DFT results

crystal	symmetry	functional	calculated least direct gap with spin-orbit coupling [eV]	measured
La2YSbO7	#74	r²SCAN	3.74	-
SnS	#83	r2SCAN+rVV10	0.99	SnS (alpha-SnS, orthorhombic Pnma): smallest direct gap = 1.3 eV (single crystal, 300 K, spectroscopic ellipsometry)
Na3PaGe2Te6	C2/m	r2SCAN+rVV10	0.89	-
Tl2SrInCl5	#36	r2SCAN+rVV10	3.04	-